Calculated properties

Within HSE06, a (110)-oriented NaCl-type CdS surface (9.5 Å film) is found to have a theoretical lowest direct band-gap energy E_dir of 0.585 eV. When bulk CdS (P63mc) is measured, the band gap is 2.42 eV. Within PET-OMat-S (machine-learned potential), luzonite-type In0.25Ga0.75P is found to have a Hill-averaged shear modulus GH of 41.59 GPa, a polycrystalline Young's modulus (Hill) of 103.9 GPa, an E_mix (ref. InP and GaP, both F-43m) of 20.10 meV/atom, a ν (Hill average) of 0.249, a HV (empirical estimate) of 6.279 GPa and a longitudinal sound velocity vl (polycrystalline) of 5.450 km/s. A sheet of rhombohedral ordered In0.5Ga0.5Se in No. 160 (1 layer) was studied in HSE06@PBE (remark: doubtful), where its conduction band minimum below the vacuum level equals 3.96 eV. a (11-20)-oriented trigonal CuPtCo surface in No. 156 (5.3 Å film) was studied in PBEsol, where its mean distance to the closest neighbouring atom equals 2.406 angstrom, its extent of the slab's atomic coordinates along the surface normal equals 4.022 angstrom and its minimum interatomic distance equals 2.316 angstrom. Within PBE, Sn substituting for Si in Si4GeC3 in P-43m (1 in 16) (remark: doubtful) is found to have a D(E) averaged from about 0.4 eV below to about 0.4 eV above EF of 0.115 states/eV per atom. Within PBE+D3, monoclinic ordered Mg0.5Zn0.5Cl2 in No. 12 (remark: doubtful: it includes the strain energy of another functional's geometry) is found to have an E_form of -1.58 eV/atom. A sheet of β-ZrNCl (2 layers) was studied in LDA, where its cleavage energy equals 0.15 J/m2. orthorhombic MoWP2I2 in No. 26 was studied in MACE-MPA-0 (machine-learned potential) (remark: doubtful: it includes the strain energy of another functional's geometry), where its E_form equals 0.05 eV/atom. A (110) slab of pretulite (ScPO4) (7.0 Å film) was studied in PBEsol, where its VBM depth below vacuum equals 7.80 eV. Within PBE, cubic ordered Si0.875Ge0.125 in No. 215 is found to have a mean atomic volume of 20.9 Å³/atom. A sheet of monoclinic Ti2TaSe6 in No. 12 (2 layers) was studied in r2SCAN+SOC, where its D(E) averaged from about 0.2 eV below to about 0.2 eV above EF equals 0.424 states/eV per atom. a (100)-oriented orthorhombic Ni2CoSi6 surface in No. 71 (7.6 Å film) was studied in PBEsol, where its workfunction equals 4.97 eV.